Calculated properties

[SevenNet-l3i5 (machine-learned potential)] CuSnO3 (copper tin oxide) in R32: frequency of the lowest Γ-point optical mode (negative values denote imaginary frequencies) = 70.00 cm⁻¹
[DFT (PBE)] ordered Hf0.25Ti0.75C in P-43m (remark: doubtful): hole effective mass (harmonic mean over directions) = 0.759 m_e
[DFT (PBE)] Ga3As2Sb in Imm2, -3% biaxial strain in the (100) plane: strain energy per atom = 18.04 meV/atom, average in-plane stress (σ_xx + σ_yy)/2 (tensile > 0) = -3.853 GPa
[DFT (PBEsol)] AgCLiSe3 in Cc, pressurized to 1.5 GPa: distance from lithium to the furthest atom in its first coordination sphere = 3.033 Å, volume change = -4.261 %
[PET-OMat-S+D3(BJ) (machine-learned potential)] Se in P3121: volume = 25.3 Å³/atom; vs measured: volume = 26.10 Å³/atom (diffraction)
[PET-MAD-S 1.6 (machine-learned potential)] PbBi5 in P-62m, at 6 GPa: volume = 28.5 Å³/atom
[MACE-MPA-0 (machine-learned potential)] C2Hf5N3 in C2/m, -3% (001) biaxial strain: volume = 11.4 Å³/atom
[rev-vdW-DF2] Al4B2N3P3 in P3m1: volume = 12.4 Å³/atom
[DFT (PBE)] NiAu in P4/mmm, no spin: a = 3.062 Å, lattice constant c = 3.059 Å, volumetric mass density = 14.81 g/cm^3, mean nearest-neighbour distance = 2.651 Å
[PET-OMat-S (machine-learned potential)] SrAuAs (strontium gold arsenide) in P63/mmc, +3% (10-10) biaxial strain: strain energy per atom = 13.78 meV/atom, average in-plane stress (σ_xx + σ_yy)/2 (tensile > 0) = 2.745 GPa
[optB88-vdW] HgTe (mercury telluride) in P63/mmc: Debye temperature derived from elastic moduli = 108.0 K; vs measured: HgTe (zincblende, F-43m): Debye temperature = 143 K (T → 0 limit, from elastic constants, ultrasonic pulse superposition)
[DFT (PBE)] MgCdCr4Se8 in F-43m, spins ferromagnetic: max. atomic spin moment m_s = 3.175 Bohr magnetons
[MS2] ZrTi2N3 (zirconium titanium nitride) in Cmmm (remark: doubtful: it includes the strain energy of another functional's geometry): heat of formation = -1.79 eV per atom
[DFT (LDA)] TaWCo6 in P4/mmm, on the lattice of TaWRu6: total magnetic moment per atom = 0.32 μ_B/atom
[DFT (r2SCAN)] TiAl intermetallic in P-6m2: DOS within ~0.2 eV of E_F = 1.158 states/eV per atom, mean magnitude of the group velocity on the Fermi surface = 3.173 10⁵ m/s
[PBE+D3(BJ)] rock-salt ZnS in Fm-3m (remark: doubtful: it includes the strain energy of another functional's geometry): heat of formation = -0.63 eV per atom; vs measured: ZnS (zincblende, F-43m): formation enthalpy = -206 kJ/mol (298.15 K)